With CHGNet 0.3.0 (machine-learned potential), we obtain for Cd4S3Te (space group Cm) (at 4 GPa) a volume of 26.4 Å³ per atom.

With PET-OMat-S (machine-learned potential), we obtain for Eu2CoAg (space group P4/mmm, tetragonal) a volume of 24.2 Å³ per atom.

Calculations on AuAlAsI (space group R3m, rhombohedral) ((0001)-plane biaxial strain: +1.6%) with PET-MAD-S 1.6 (machine-learned potential) yield a volume of 28.3 Å³ per atom.

With PBE, we obtain for YPtZn (space group I4mm, tetragonal) a volume of 19.6 Å³ per atom.

Calculations on L10 PtNi (space group P4/mmm, tetragonal) (at 8 GPa) with MEAM (force field) yield a volume of 12.6 Å³ per atom.

Calculations on W3Ru (space group P2/m, monoclinic) with PBEsol yield a volume of 15.3 Å³ per atom.

With PET-MAD-S 1.6+D3(BJ) (machine-learned potential), we obtain for beta-InSe a volume of 29.4 Å³ per atom.

With r2SCAN, we obtain for ThSn2O6 (space group P-31m, trigonal) a volume of 13.9 Å³ per atom.

Calculations on CoAu2InP7 (space group P21/m) with PBE yield a volume of 18.5 Å³ per atom.

With PBE, we obtain for TaCu2 (space group Fd-3m, cubic) a volume of 13.9 Å³ per atom.

Calculations on BiNbC2 (space group P63mc) with r²SCAN+D3(BJ) yield a volume of 19.1 Å³ per atom.

With PBEsol, we obtain for B1 HfN a volume of 11.4 Å³ per atom. Experimentally, HfN (Fm-3m) has a volume of 11.53 Å³/atom (diffraction).

With PBEsol, we obtain for Ba2CoSe2O6Cl2 (space group Pnnm, orthorhombic) (uniaxial [010] strain of -1.5%) a volume of 17.3 Å³ per atom. Experimentally, unstrained Ba2CoSe2O6Cl2 (Pnnm) has a volume of 17.72 Å³/atom (293 K, diffraction).

With SevenNet-0+D3(BJ) (machine-learned potential), we obtain for Sc2InGaO6 (space group Cm, monoclinic) a volume of 12.0 Å³ per atom.

With PBE, we obtain for Ga3AlP2Sb2 (space group I2_12_12_1, orthorhombic) a volume of 25.2 Å³ per atom.

With PBEsol, we obtain for NbSiC2 (space group P3m1) a volume of 12.1 Å³ per atom.